Simulation summary

Sb in Pm-3m; PBE+D3(BJ); Fermi-surface average of v<sub>F</sub> 15.77 10⁵ m/s
Cs2I6Pd in I4/mmm, #139; MACE-MPA-0 (machine-learned potential); E<sub>form</sub> -0.96 eV atom⁻¹
ordered Ge<sub>0.75</sub>Si<sub>0.25</sub> in No. 8; DFT-PBEsol; theoretical smallest valence-to-conduction band gap at the same k-point 0.388 eV
ordered AlTe<sub>0.25</sub>Se<sub>0.5</sub>S<sub>0.25</sub> in No. 156; PBE+D3(BJ); electron effective mass 0.56 m0
Si2CGe in R3m; DFT (LDA); DOS within ~0.2 eV of E<sub>F</sub> 0.208 states/eV per atom
AlB2-type ScB<sub>2</sub>; DFT (r2SCAN); average volume per atom 10.1 Å³/atom [experiment: volume 10.08 Å³/atom (diffraction)]
MnFe<sub>2</sub>Ni<sub>3</sub> in No. 10, -1.5% equibiaxial strain in (001); MEAM (force field); E<sub>strain</sub> 5.340 meV per atom; mean in-plane stress σ<sub>∥</sub> (positive = tensile) -5.104 GPa
alpha-CsCl in No. 221; PET-MAD-S 1.6 (machine-learned potential); average volume per atom 35.5 Å³/atom [experiment: volume 34.84 Å³/atom (diffraction)]
BiOCl in No. 62; DFT (LDA); average volume per atom 18.3 Å³/atom [experiment: BiOCl (P4/nmm): volume 18.52 Å³/atom (diffraction)]
Ge2SeTe in R-3m; DFT-PBE; lattice parameter along the a axis 4.131 Å; unit-cell parameter c 20.18 Å; density ρ 5.875 g/cc; mean NN distance 2.888 Å
TiSi<sub>3</sub>C<sub>4</sub> in No. 115, ε_[001] = +1.2%, uniaxial; optB86b-vdW; theoretical smallest valence-to-conduction band gap at the same k-point 1.376 eV
In3SSeTe in Cm, pressurized to 3 GPa; HSE06@PBE; theoretical smallest valence-to-conduction band gap at the same k-point 0.907 eV
Ti3Pd3GeSi2 in P-62m, at 12 GPa; TPSS; DOS within ~0.2 eV of E<sub>F</sub> 0.493 states/eV per atom
stannite-type Cu<sub>2</sub>ZnGeSe<sub>4</sub>; DFT (r2SCAN); bulk modulus B<sub>0</sub> 68 GPa
In2GaAlSb4 in P-4m2; DFT (r2SCAN); shear modulus (VRH average) 27.43 GPa; VRH-averaged elastic modulus E 69.22 GPa; C<sub>11</sub> 89.34 GPa; C<sub>12</sub> 19.56 GPa; C<sub>13</sub> 35.79 GPa
GaP in No. 166; DFT-PBE; θ<sub>D</sub>^el 422.4 K [experiment: GaP (zincblende, F-43m): Debye temperature 460 K (0 K)]